{"formula": "In2Ga4As5Sb", "sg": "P3m1", "case": "-1% uniaxial strain along [11-20]", "xc": "PBEsol", "total energy per atom referenced to zero strain [meV atom⁻¹]": 0.755, "tension-positive uniaxial stress [GPa]": -0.879}
{"formula": "Ga2Al2P3As", "sg": "Pm", "xc": "PBEsol", "hole effective mass m_h* harmonically averaged over directions [mₑ]": 0.222}
{"formula": "Mn", "sg": "No. 225", "experiment": "Mn (A12, I-43m): Poisson's ratio 0.236, transverse speed of sound 3280 m/s; Mn (I-43m): longitudinal speed of sound 5.56 km/s (298 K); Mn (α, I-43m): Debye temperature 409 K (calorimetric)", "xc": "PBE+SOC", "C44 [GPa]": 180.8, "Poisson's ratio (Voigt–Reuss–Hill average)": 0.307, "polycrystalline longitudinal sound velocity [km s⁻¹]": 7.368, "shear sound speed (polycrystalline) [km s⁻¹]": 3.891, "Debye temperature from elastic constants [K]": 586.1}
{"formula": "ZrC", "sg": "F-43m", "case": "on the lattice of SnC", "xc": "GW (G0W0@PBEsol)", "computed minimum direct band gap [eV]": 0.529}
{"formula": "Ge2Si", "sg": "I-4m2", "xc": "GLLB-SC", "computed minimum direct band gap [eV]": 0.868}
{"formula": "Cs3BrI2", "sg": "No. 12", "case": "+3% biaxial strain in the (010) plane", "xc": "PBEsol", "total energy per atom referenced to zero strain [meV atom⁻¹]": 5.217, "average in-plane stress (tensile positive) [GPa]": 0.598}
{"formula": "ZnO", "sg": "No. 216", "experiment": "ZnO (P63mc): volume 11.90 Å³/atom (298 K, diffraction)", "xc": "vdW-DF-C09", "average volume per atom [Å^3/atom]": 11.8}
{"formula": "Hf2WTiO8", "sg": "No. 12", "case": "+1.6% biaxial strain in the (010) plane", "xc": "SCAN", "remark": "doubtful", "DOS within ~0.4 eV of E_F [states/eV per atom]": 0.496}
{"formula": "Cs2GeCl3I3", "sg": "No. 160", "case": "-0.75% uniaxial strain along [0001]", "xc": "HSE06", "computed minimum direct band gap [eV]": 1.097}
{"formula": "Sn2SSe", "sg": "No. 166", "case": "on the lattice of Pb2SSe", "xc": "PBE", "incompressibility [GPa]": 36}
{"formula": "GaAsP2", "case": "sheet, +1.5% uniaxial strain along a shortest lattice vector", "xc": "PBE", "length of lattice vector a [Å]": 3.750, "lattice constant b [Å]": 21.25, "mean nearest-neighbour (NN) spacing [Å]": 2.348, "thickness t measured between outermost atomic centres [Å]": 5.218, "distance from phosphorus to the closest atom in its first coordination shell [Å]": 2.306, "longest P bond length in the first coordination shell [Å]": 2.450}
{"formula": "Li2MgCd", "sg": "P63/mmc", "xc": "PBEsol", "lowest optical phonon frequency at Γ (imaginary shown as negative) [cm⁻¹]": -41.89}
{"formula": "MgZrH6", "sg": "No. 166", "xc": "PET-MAD-S 1.6 (machine-learned potential)", "E_form [eV/atom]": -0.21}
{"formula": "NaSbTe2", "sg": "No. 166", "case": "+3.6% uniaxial strain along [0001]", "xc": "PBEsol", "mean lateral strain ε_lat [%]": -0.847}
{"formula": "IrSi", "sg": "No. 216", "case": "at 12 GPa", "xc": "PBE", "DOS within ~0.2 eV of E_F [states/eV per atom]": 0.339, "⟨v_F⟩ [10⁵ m/s]": 9.041}
{"formula": "SrHCl", "sg": "No. 129", "xc": "r2SCAN", "computed minimum direct band gap [eV]": 4.531}
{"formula": "HfSSe", "case": "sheet", "xc": "HSE03", "computed band gap [eV]": 1.25}
{"formula": "Si2CGe", "sg": "No. 115", "case": "+1% biaxial strain in the (001) plane", "xc": "PBE+D3(BJ)", "remark": "without LO-TO splitting", "highest Γ-point phonon frequency [cm⁻¹]": 612}
{"formula": "CoAg2Cu", "sg": "No. 187", "xc": "PET-OMat-S (machine-learned potential)", "average volume per atom [Å^3/atom]": 14.7}
{"formula": "Al3PAs2", "sg": "No. 119", "xc": "GFN1-xTB (tight binding)", "lowest optical phonon frequency at Γ (imaginary shown as negative) [cm⁻¹]": 62.26}
{"formula": "ZrGeO4", "sg": "P-4m2", "xc": "PBE", "average electron effective mass [mₑ]": 0.26}
{"formula": "Al3P2As", "sg": "No. 156", "xc": "SevenNet-0 (machine-learned potential)", "incompressibility [GPa]": 83}
{"formula": "CrSBr", "case": "ultrathin sheet, +2.4% uniaxial strain in its plane, at right angles to a shortest lattice vector", "xc": "PBE", "largest local magnetic moment (spin contribution) [Bohr magnetons]": 2.933, "total energy per atom referenced to zero strain [meV atom⁻¹]": 4.599, "uniaxial stress as force per unit width (positive for tension) [N/m]": 2.195}
{"formula": "InAl2N3", "sg": "Cmc21", "xc": "RPBE", "computed minimum direct band gap [eV]": 2.256}
{"formula": "hexagonal Na3Sb", "case": "+3% uniaxial strain along [1-100]", "experiment": "Na3Sb (hexagonal, Na3As type, P63/mmc): band gap 1.1 eV (n-type)", "xc": "HSE06@PBE", "computed minimum direct band gap [eV]": 0.955}
{"formula": "4H-Si", "xc": "PBE", "lowest optical phonon frequency at Γ (imaginary shown as negative) [cm⁻¹]": 88.06}
{"formula": "Al6AsP2Sb3", "sg": "Cm", "case": "-0.8% uniaxial strain along [001]", "xc": "PET-OMAD-S (machine-learned potential)", "average volume per atom [Å^3/atom]": 24.9}
{"formula": "K2BaMgP2O8", "sg": "P-3m1", "xc": "r2SCAN", "average volume per atom [Å^3/atom]": 13.1}
{"formula": "TiMo2", "sg": "No. 139", "xc": "PBE", "DOS within ~0.2 eV of E_F [states/eV per atom]": 0.807, "⟨v_F⟩ [10⁵ m/s]": 4.756}
{"formula": "HfZrGe4Si2O16", "sg": "C2/m", "case": "-0.75% biaxial strain in the (001) plane", "xc": "PBEsol", "length of lattice vector a [Å]": 8.828, "lattice constant b [Å]": 5.806, "unit-cell parameter c [Å]": 10.09, "density [g/cm^3]": 6.211, "mean nearest-neighbour (NN) spacing [Å]": 1.868, "distance from germanium to the closest atom in its first coordination shell [Å]": 1.882}
{"formula": "GdPtHgCd", "sg": "No. 216", "case": "+1.6% uniaxial strain along [111]", "xc": "SevenNet-l3i5 (machine-learned potential)", "average volume per atom [Å^3/atom]": 22.2}
{"formula": "Li4MnCo3O8", "sg": "R-3m", "case": "-3% biaxial strain in the (0001) plane, other dimensions held", "xc": "PET-OMat-S (machine-learned potential)", "total energy per atom referenced to zero strain [meV atom⁻¹]": 18.85, "average in-plane stress (tensile positive) [GPa]": -12.77}